compound	symmetry	case	observed	theory	result
Lu4B6O15	#146	-	-	DFT-r2SCAN	static dielectric constant 7.3
TlSb3O4I2	Amm2	-	-	DFT-HSE06	computed band gap 2.10 eV
Ag2GeS3	#36	-	volume = 22.06 Å³/atom (diffraction)	DFT-HSE06	volume 22.7 Å³/atom
Li2Sn2Te3	#166	start: r²SCAN	-	G0W0@r2SCAN	least direct gap by G0W0 from r2SCAN 1.18 eV; excess of the least direct gap over the band gap by G0W0 from r2SCAN 0.00 eV
LiBiSb	#216	-	-	DFT (LDA)	formation energy -0.23 eV/atom
Li2Al5H	#166	-	-	DFT-r2SCAN	phonon-limited resistivity at 300 K along the best direction 5.69 μΩ cm; ratio of the highest to the lowest resistivity by direction 10.07; phonon-limited resistivity at 77 K by Ziman's formula in r2SCAN 0.73 μΩ cm; rise of the phonon-limited resistivity with temperature at 300 K in r2SCAN 0.409 % per K; Drude lifetime of the electrons at 300 K in r2SCAN 13.3 fs; plasma energy in r2SCAN 6.73 eV
LiBa(CO3)F	#174	-	-	r2SCAN, of the electrons alone, at long wavelengths	refractive index 1.614; birefringence 0.095
ThRh2	#194	-	-	DFT-r2SCAN	net magnetic moment 0.00 μB/atom
Zr2TiGeO8	#35	-	-	DFT-r2SCAN	density 5.27 g/cm³; energy above competing phases 104 meV/atom; cohesive energy 6.62 eV/atom
RhIrS3	#13	-	-	DFT-r2SCAN	formation energy -0.57 eV/atom
Ta3Si2	P4/mbm	-	-	DFT-r2SCAN	share of sunlight that a flat surface absorbs 42 %; plasmonic quality −ε1/ε2 at 633 nm 0.03; reflectance at 633 nm 56 %; contrast of the reflectance between polarisations at 633 nm 0 points; ratio of the second-greatest to the greatest of the three principal plasma energies 1
B3 beryllium selenide	-	carriers: holes	-	PBEsol, with the gap widened to HSE06's	electronic permittivity with the gap widened to HSE06's 5.5; static permittivity with the gap widened to HSE06's 7.2
CsIClF	P4mm	-	-	DFT-r2SCAN	formation energy -1.63 eV/atom
TlOCl	Pmmn	-	-	an optimally tuned hybrid (PBE-based, with a spin-orbit correction)	computed excess of the least direct gap over the band gap, by the optimally tuned hybrid 0.35 eV
Mg3NbN	#164	-	-	DFT-PBEsol	volume 16.8 Å³/atom
Na2SrIn2O5	#8	-	-	DFT-HSE06	computed band gap 3.45 eV